{"compound": "TiGeO₄", "space_group": "P2₁, no. 4", "system": "superlattice with 2/2 periodicity", "method": "HSE06", "calculated electronic band gap [eV]": 5.68}
{"compound": "Ir₂Sn₂SeS", "space_group": "Pc, no. 7", "system": "superlattice with 2/2 periodicity", "method": "GW (G0W0 from r²SCAN)", "calculated electronic band gap [eV]": 1.10}
{"compound": "TaNbTe₄", "space_group": "P3m1, no. 156", "system": "superlattice with 2/2 periodicity", "method": "OFR2", "calculated electronic band gap [eV]": 0.00}
{"compound": "LiLa2AuO2TeS", "space_group": "Pmm2", "system": "1 + 1 superlattice", "method": "WC", "calculated electronic band gap [eV]": 1.11}
{"compound": "Pb₂Sn₂TeSSe₂", "space_group": "Cm, no. 8", "system": "superlattice with 1/1 periodicity", "method": "HSE06", "calculated electronic band gap [eV]": 0.94}
{"compound": "Sc₆Ru₄FeCo", "space_group": "P4/mmm, no. 123", "system": "superlattice with 2/2 periodicity", "method": "HISS", "calculated electronic band gap [eV]": 0.00}
{"compound": "Ti3V3MoFe", "space_group": "R-3", "system": "2 + 2 superlattice", "method": "HSE06", "calculated electronic band gap [eV]": 0.00}
{"compound": "chalcopyrite CGSe", "method": "PBEsol", "remark": "doubtful: the gap is so narrow that the bands may be crossed or inverted", "calculated electronic band gap [eV]": 0.14, "observed": "band gap 1.65 eV (chalcopyrite, direct)"}
{"compound": "Y₄CdPdAg₂", "space_group": "P4/mmm, no. 123", "system": "superlattice with 1/1 periodicity", "method": "SCAN", "calculated electronic band gap [eV]": 0.00}
{"compound": "LiAuP₂", "space_group": "Cc, no. 9", "method": "CAM-B3LYP", "remark": "doubtful: the step to a band edge, which was taken from another method's bands, may not hold here", "calculated electronic band gap [eV]": 3.07}
{"compound": "In4SeS", "space_group": "R3m", "system": "1 + 1 superlattice", "method": "HSE06", "calculated electronic band gap [eV]": 0.00}
{"compound": "PdSn", "space_group": "Pnma, no. 62", "method": "HSEsol+SOC", "calculated electronic band gap [eV]": 0.00, "observed": "band gap 0 eV (B31, a metal, no gap)"}
{"compound": "PdSeS", "space_group": "P212121", "method": "PBEsol", "calculated electronic band gap [eV]": 0.00, "observed": "PdSeS (alloy, Pbca): band gap 0.65 eV"}
{"compound": "Hf₂Ta₂InGa", "space_group": "P2/c, no. 13", "system": "superlattice with 2/2 periodicity", "method": "BEEF-vdW", "calculated electronic band gap [eV]": 0.00}
{"compound": "TiO2-II", "space_group": "Pbcn", "method": "SCAN+rVV10", "calculated electronic band gap [eV]": 3.01, "observed": "TiO2 (Pbcn): band gap 3.18 eV (powder, nanostructure, valence-loss EELS and UV-VIS diffuse reflectance)"}
{"compound": "Zr4Ag", "space_group": "I4/mmm", "method": "PBEsol", "calculated electronic band gap [eV]": 0.00}
{"compound": "HfZrTi2Te8", "space_group": "P2/m", "system": "1 + 1 superlattice", "method": "vdW-DF2", "calculated electronic band gap [eV]": 0.00}
{"compound": "BaPbZn₂Sb₂F₂", "space_group": "P4mm, no. 99", "system": "superlattice with 1/1 periodicity", "method": "PBEsol", "calculated electronic band gap [eV]": 0.00}
{"compound": "L10 NiFe", "space_group": "P4/mmm", "method": "HISS", "calculated electronic band gap [eV]": 0.00}
{"compound": "InAu₂Sb", "space_group": "Amm2, no. 38", "method": "LDA", "calculated electronic band gap [eV]": 0.00}
{"compound": "VPdIr₂Pt₂", "space_group": "C2/m, no. 12", "system": "superlattice with 1/1 periodicity", "method": "HISS+SOC", "calculated electronic band gap [eV]": 0.00}
{"compound": "Mo2RuPtSi2", "space_group": "Pmc21", "system": "1 + 1 superlattice", "method": "r²SCAN+SOC", "calculated electronic band gap [eV]": 0.00}
{"compound": "MoCr₅", "space_group": "Cmmm, no. 65", "method": "PBEsol", "calculated electronic band gap [eV]": 0.00}
{"compound": "mohite (dicopper tin trisulfide)", "method": "PBEsol", "calculated electronic band gap [eV]": 0.00}